Simulation summary

Ca3Ga2 [No. 127]
functional: DFT-r2SCAN
formation energy: -0.4 eV per atom

Y3Mg3Ir2Ag [No. 189]
functional: DFT-r2SCAN
formation energy: -0.6 eV per atom

Rb4K2SbAs [No. 187]
functional: r2SCAN+rVV10
formation energy: -0.5 eV per atom

Sr5LaTe6 [No. 12]
functional: r2SCAN+rVV10
formation energy: -2.0 eV per atom

B2 GdRh
functional: DFT-r2SCAN
formation energy: -0.8 eV per atom
expt.: formation enthalpy -144.8 kJ/mol (powder, direct synthesis calorimetry)

MnFe2Cl6 [No. 72]
functional: r2SCAN+U+rVV10
formation energy: -1.3 eV per atom

Gd3WO6Cl3 [No. 176]
functional: DFT-r2SCAN
formation energy: -3.1 eV per atom

Rb2Ga3 [No. 139]
functional: DFT-r2SCAN
formation energy: -0.2 eV per atom

Ba2Ga2Ge2As [No. 12]
functional: DFT-r2SCAN
formation energy: -0.6 eV per atom

Ag2MgMnCl6 [No. 146]
functional: r2SCAN+U
formation energy: -1.4 eV per atom

Ba4AsPI2 [P2/m]
functional: r2SCAN+rVV10
formation energy: -1.7 eV per atom

CsSnI3 (caesium tin iodide) [No. 62]
functional: r2SCAN+rVV10
formation energy: -1.1 eV per atom

V2RhPt3 [No. 25]
functional: DFT-r2SCAN
formation energy: -0.5 eV per atom

KLaI4 [No. 10]
functional: r2SCAN+rVV10
formation energy: -1.7 eV per atom

Cs4CrS4 [No. 137]
functional: r2SCAN+rVV10
formation energy: -1.3 eV per atom

BaMgZn2Al [No. 107]
functional: DFT-r2SCAN
formation energy: -0.1 eV per atom

Sc7Au2Te2 [No. 44]
functional: DFT-r2SCAN
formation energy: -0.9 eV per atom

Ba8Pd5Pt [No. 82]
functional: DFT-r2SCAN
formation energy: -0.6 eV per atom

FePd5Au4 [P4/mmm]
functional: DFT-r2SCAN
formation energy: -0.1 eV per atom

HfNiRhAl [F-43m]
functional: DFT-r2SCAN
formation energy: -0.8 eV per atom

Cr2Te3 (dichromium tritelluride) [No. 148]
functional: r2SCAN+rVV10
formation energy: -0.5 eV per atom

Tb(SO4)F·H2O [No. 14]
functional: DFT-r2SCAN
formation energy: -2.3 eV per atom

Li7Nb12O24 [No. 2]
functional: DFT-r2SCAN
formation energy: -2.6 eV per atom

K2MnH9 [No. 189]
functional: DFT-r2SCAN
formation energy: -0.2 eV per atom